{"formula": "Pb₃STe₂", "sg": "Imm2, no. 44", "case": "cell parameters taken from Hg₃STe₂", "xc": "MS1", "electronic density of states near the Fermi level (within about 0.2 eV) [states/eV per atom]": 0.101}
{"formula": "InAg₅", "sg": "P6̄m2, no. 187", "xc": "r²SCAN", "ρ(300 K) [μΩ-cm]": 5.1}
{"formula": "Cd₆S₅Se", "sg": "C222, no. 21", "xc": "r2SCAN+rVV10", "remark": "doubtful: it includes the strain energy of another functional's geometry", "formation enthalpy [eV/atom]": -0.79}
{"formula": "Sr₈N₄Se", "sg": "F4̄3m, no. 216", "xc": "HSE", "calculated Eg [eV]": 1.04}
{"formula": "YB₂", "sg": "I4/mmm, no. 139", "xc": "GGA-PBEsol", "remark": "without LO-TO splitting", "highest phonon wavenumber at q = 0 (without LO–TO splitting) [cm⁻¹]": 1071}
{"formula": "AlGa₃In₂Sb₆", "sg": "P3m1, no. 156", "xc": "GGA-PBEsol", "formation enthalpy [eV/atom]": -0.07}
{"formula": "NbTa₂AsSb₂", "sg": "Amm2, no. 38", "xc": "r²SCAN", "density [g/cm3]": 10.74, "average nearest-neighbour interatomic distance [angstrom]": 2.689, "lattice constant a [angstrom]": 3.621, "unit cell dimension b [angstrom]": 10.69, "unit-cell edge length c [angstrom]": 6.181, "average Sb-site bond length (6 nearest neighbors) [angstrom]": 2.799}
{"formula": "ZnMg₅O₆", "sg": "P4/mmm, no. 123", "case": "(001) in-plane biaxial strain of +1%", "xc": "rigid-ion Morse (force field)", "volume per atom [Å3/atom]": 9.6}
{"formula": "Al₅Ga₂As₇", "sg": "R3m, no. 160", "xc": "GGA-PBEsol", "B0 [GPa]": 71}
{"formula": "BiGa₄Sb₃", "sg": "I4mm, no. 107", "xc": "rVV10", "electronic density of states near the Fermi level (within about 0.2 eV) [states/eV per atom]": 0.356, "modulus of rigidity (Hill average) [GPa]": 8.63, "Hill-averaged Young's modulus [GPa]": 23.68, "elastic constant C11 [GPa]": 53.24, "elastic constant C12 [GPa]": 37.00, "elastic constant C13 [GPa]": 29.78}
{"formula": "TaTe₄", "sg": "P4/mcc, no. 124", "case": "+1.12% shear deformation between [110] and [001]", "xc": "PET-OMat-S (machine-learned potential)", "lowest q = 0 optical phonon frequency ν_opt (minus sign if imaginary) [cm⁻¹]": 64.19}
{"formula": "MgCaSe₂", "sg": "R3m, no. 160", "xc": "PET-MAD-S 1.6 (machine-learned potential)", "volume per atom [Å3/atom]": 23.4}
{"formula": "AlScYAg", "sg": "F4̄3m, no. 216", "case": "cell parameters taken from MgYScAl", "xc": "HISS", "calculated Eg [eV]": 0.00}
{"formula": "SrNi2Si2N", "sg": "I4/mmm", "case": "+2% uniaxial strain along [100]", "xc": "MACE-MPA-0 (machine-learned potential)", "lowest q = 0 optical phonon frequency ν_opt (minus sign if imaginary) [cm⁻¹]": 106.0}
{"formula": "zinc-blende AlSb", "case": "(001) in-plane biaxial strain of -2.4%", "xc": "DD-RSH-CAM", "calculated Eg [eV]": 1.48, "lab value": "unstrained AlSb (F-43m): band gap = 1.6 eV (300 K)"}
{"formula": "VF2Cl2", "sg": "P2/c", "case": "at 6 GPa", "xc": "r2SCAN+D3(BJ)", "volume per atom [Å3/atom]": 15.4}
{"formula": "Pb2ZrTiO6", "sg": "Pm", "xc": "MACE-MPA-0 (machine-learned potential)", "remark": "doubtful: it relaxed to a cell whose proportions differ from the given one's by over 8%", "modulus of rigidity (Hill average) [GPa]": 26.28, "Hill-averaged Young's modulus [GPa]": 65.79, "ω_max(Γ) of the simulation cell [cm⁻¹]": 749.5, "energy of mixing ΔE_mix (reference states: PbTiO₃ and PbZrO₃, both in space group P21/m) [meV/atom]": 12.53, "Voigt-Reuss-Hill Poisson ratio ν_VRH": 0.252, "polycrystalline longitudinal sound velocity [km s⁻¹]": 3.627, "lab value": "PbZr0.5Ti0.5O3 (alloy): shear modulus = 30 GPa (ceramic, sample possibly porous)"}
{"formula": "Mo₃V₃Sb₂", "sg": "R32, no. 155", "xc": "PET-OMat-S (machine-learned potential)", "formation enthalpy [eV/atom]": -0.11}
{"formula": "K₂TeBr₃Cl₃", "sg": "Cm, no. 8", "xc": "MACE-MPA-0 (machine-learned potential)", "formation enthalpy [eV/atom]": -1.30}
{"formula": "AlHg₂KS₄", "sg": "I222, no. 23", "xc": "r2SCAN+D3(BJ)+SOC", "average electron effective mass [m₀]": 0.29}
{"formula": "NiYAs", "sg": "P6̄m2, no. 187", "xc": "BEEF-vdW", "formation enthalpy [eV/atom]": -1.04}
{"formula": "Gd2In", "sg": "P63/mmc", "xc": "r²SCAN", "electronic density of states near the Fermi level (within about 0.2 eV) [states/eV per atom]": 0.920, "DOS spin polarization near EF [%]": 41.06, "highest spin moment of any atom [μB]": 7.667}
{"formula": "AlGaScN₃", "sg": "Imm2, no. 44", "case": "(001) in-plane biaxial strain of -1%", "xc": "HSE", "calculated Eg [eV]": 2.84}
{"formula": "Hg₂Ca", "sg": "Imma, no. 74", "xc": "HSE", "remark": "doubtful", "calculated Eg [eV]": 0.00}
{"formula": "Lu₂Ge₂O₇", "sg": "C2/m, no. 12", "xc": "SevenNet-l3i5 (machine-learned potential)", "remark": "without LO-TO splitting", "highest phonon wavenumber at q = 0 (without LO–TO splitting) [cm⁻¹]": 927}
{"formula": "In5SnSb3Te", "sg": "P1", "xc": "r2SCAN+D3(BJ)-ATM", "volume per atom [Å3/atom]": 35.3}
{"formula": "ZnMnSi", "sg": "I4/mmm, no. 139", "xc": "GGA-PBEsol", "lowest q = 0 optical phonon frequency ν_opt (minus sign if imaginary) [cm⁻¹]": 79.71}
{"formula": "rock-salt GaN", "sg": "Fm-3m", "case": "-1% uniaxial strain along [001]", "xc": "GFN1-xTB (tight binding)", "volume per atom [Å3/atom]": 10.9, "lab value": "unstrained GaN (P63mc): volume = 11.52 Å³/atom (diffraction)"}
{"formula": "CuIrHf₂", "sg": "Fm3̄m, no. 225", "xc": "r²SCAN", "remark": "without LO-TO splitting", "highest phonon wavenumber at q = 0 (without LO–TO splitting) [cm⁻¹]": 145}
{"formula": "ScPdCuGe2", "sg": "I-4m2", "xc": "HSE03", "volume per atom [Å3/atom]": 16.5}
{"formula": "TiSb₂O₆F₂", "sg": "P3̄, no. 147", "xc": "rVV10", "average electron effective mass [m₀]": 0.54}
{"formula": "RuCr₄", "sg": "I4/m, no. 87", "case": "(001) in-plane biaxial strain of -1%", "xc": "WC", "electronic density of states near the Fermi level (within about 0.2 eV) [states/eV per atom]": 1.153}